Simulation summary

Ru₅Pt (P6̄m2) (+1.5% biaxial strain in the (0001) plane) was studied in r²SCAN, where its density of states within about 0.2 eV of the Fermi level equals 0.922 states/eV per atom, its energy relative to the unstrained cell equals 11.64 meV/atom and its mean in-plane stress, positive in tension equals 8.930 GPa.

Within r2SCAN+rVV10, ordered HgS₀.₅Se₀.₅ (P3m1) (+1.5% uniaxial strain along [0001], other dimensions held) is found to have a calculated band gap of 0.0 eV.

Within PBEsol, ordered Ga₀.₇₅Al₀.₂₅N (P3m1) is found to have a calculated smallest direct gap of 2.099 eV. In experiments on Ga0.75Al0.25N (alloy, P63mc), the band gap is 3.95 eV (film, 106 nm, 300 K, spectroscopic ellipsometry).

rutile TiO₂ (P4₂/mnm) (-3% biaxial strain in the (001) plane, other dimensions held) was studied in GW (G0W0 from PBE), where its calculated smallest direct gap equals 3.376 eV. Experimentally, unstrained TiO2 (rutile, P42/mnm) has a smallest direct gap of 3.2 eV.

Te2P2O9 (Cc) (+1% uniaxial strain along [100]) was studied in PBE, where its hole mass (harmonic mean over directions) equals 2.448 m_e.

Ga₃AlP₃Sb (Pmm2) was studied in GW (G0W0 from PBE), where its calculated band gap equals 1.4 eV.

Within SevenNet-l3i5 (machine-learned potential), NiCo₂Si₆ (P3̄m1) is found to have a formation energy of -0.5 eV/atom.

Si (Ia-3) was studied in r²SCAN, where its volume equals 18 Å³/atom. When it is measured, the volume is 18.26 Å³/atom (diffraction).

Within PBEsol, β′-MgAg (remark: without LO-TO splitting) is found to have a highest zone-center phonon of 209 cm-1.

InGaO₃ (R32) (-2.25% biaxial strain in the (10-10) plane, other dimensions held) was studied in PBE (remark: without LO-TO splitting), where its highest zone-center phonon equals 643 cm-1.

AgInPb₂ (P6̄m2) was studied in SCAN, where its volume equals 28 Å³/atom.

Within LDA (VWN), alpha-ZrNI (Pmmn) is found to have an electron effective mass of 0.40 m_e.

Within r2SCAN+D3(BJ)-ATM, Nb₂Mo₂O₁₁ (R3̄m) is found to have a calculated smallest direct gap of 2.592 eV.

Within PBE, Li₆CdO₄ (P4₂/nmc) is found to have a formation energy of -1.7 eV/atom.

Within HSE06@PBE, a 2D form of ordered GeS₁.₅Se₀.₅ (on the lattice of Sn2S3Se) is found to have a calculated smallest direct gap of 1.414 eV.

Within r²SCAN, SnMgS₂ (P6̄m2) (remark: doubtful: it includes the strain energy of another functional's geometry) is found to have a formation energy of -0.8 eV/atom.